Calculated properties

When SrFe2As2 (I4/mmm) is measured, a = 3.924, c = 12.364 Å (diffraction). strontium iron arsenide (space group I4/mmm) was studied in RPBE, where its unit-cell parameter a equals 4.006 Å and its lattice parameter c equals 12.413 Å.

In experiments on NdGaO3 (Pnma), the Debye temperature is 514.2 K (77 K, from elastic constants, ultrasonic elastic constants). Within PBE+D3, orthorhombic neodymium gallium oxide is found to have a longitudinal acoustic velocity (v$_{L}$) of 6.12 km/s, a transverse sound velocity v$_{t}$ of 3.29 km/s and a Debye characteristic temperature of 479 K.

In the lab, Co2FeGa (Fm-3m) shows a = 5.737 Å. Co2FeGa (space group Fm-3m) was studied in r2SCAN, where its unit-cell parameter a equals 5.671 Å.

Experiment gives Cs2Cd3Te4 (Ibam) a band gap of 2.45 eV (direct). Cs$_{2}$Cd$_{3}$Te$_{4}$ (space group Ibam) was studied in LDA, where its computed energy band gap equals 1.53 eV.

As measured, Ba3V2O8 (R-3m) has an optical gap of 4.0 eV (rhombohedral, fundamental absorption boundary, optical absorption). gurimite (barium orthovanadate) (single point on the r2SCAN geometry) was studied in mBJ, where its computed energy band gap equals 4.42 eV.

Within vdW-DF-cx, europium oxysulfate (space group C2/c) is found to have a net magnetic moment μ of 1.33 μB/atom.

When CsYCdSe3 (Cmcm) is measured, a = 4.239, b = 15.819, c = 11.064 Å (153 K, diffraction, on the paper's own axes). Within LDA, CsYCdSe3 (space group Cmcm) is found to have a unit-cell parameter a of 4.165 Å, a unit-cell edge length b of 15.457 Å and a lattice parameter c of 10.831 Å.

When KI (Fm-3m) is measured, the bulk modulus is 11.7 GPa (NaCl structure, 298 K, adiabatic). KI (space group Fm-3m) was studied in r2SCAN+D4, where its K$_{0}$ equals 13 GPa.

Within optB88-vdW, SrIn$_{2}$As$_{2}$ (space group P6$_{3}$/mmc) is found to have a mean atomic volume of 29.0 A^3/atom.

Experimentally, KBr (Fm-3m) has a band gap of 7.5 eV (NaCl structure, approximate value). Within r2SCAN0, B1 potassium bromide (structure from r2SCAN with the rVV10 vdW correction) is found to have a computed min. direct gap of 6.73 eV.

Experimentally, NaCrSi2O6 (C2/c) has a volume of 10.46 Å³/atom (diffraction). NaCrSi$_{2}$O$_{6}$ pyroxene was studied in optB86b-vdW, where its mean atomic volume equals 10.6 A^3/atom.

Experiment gives CdIn2Te4 (I-4) a band gap of 1.15 eV (indirect). Within HSE06, defect chalcopyrite cadmium indium telluride is found to have a computed energy band gap of 1.69 eV.